VHI in P63/mmc, hexagonal / MACE-MPA-0 (machine-learned potential) (remark: without LO-TO splitting) / top optical phonon 1986 cm⁻¹
Ti3WSi8 in Amm2, orthorhombic / PBEsol / density of states within about 0.4 eV of the Fermi level 0.476 states/eV per atom
rock-salt LaSe in Fm-3m, cubic / PW91 / density of states within about 0.2 eV of the Fermi level 0.636 states/eV per atom / mean Fermi velocity 6.498 10⁵ m/s
6H-SiC in P63mc, hexagonal, relaxed from P63mc polymorph 1 / PBE / volume 10.5 Å³ per atom [measured: volume = 10.36 Å³/atom (6-layer polytype, diffraction)]
Ti3Ni3SiGe2 in P-62m, hexagonal / PET-OMat-S (machine-learned potential) / volume 13.7 Å³ per atom
ordered InSe0.5S0.5, 2D sheet / PET-OMAD-S (machine-learned potential) (remark: without LO-TO splitting) / top optical phonon 272 cm⁻¹
CdAl2Se2Te2 in C2, monoclinic, +3% biaxial strain parallel to (001) / SevenNet-0 (machine-learned potential) / energy relative to the unstrained cell 8.846 meV/atom / mean in-plane stress, positive in tension 1.515 GPa
HfZr2SiO8 in I-4, tetragonal / MACE-MPA-0+D3(BJ) (machine-learned potential) / energy of formation -3.47 eV per atom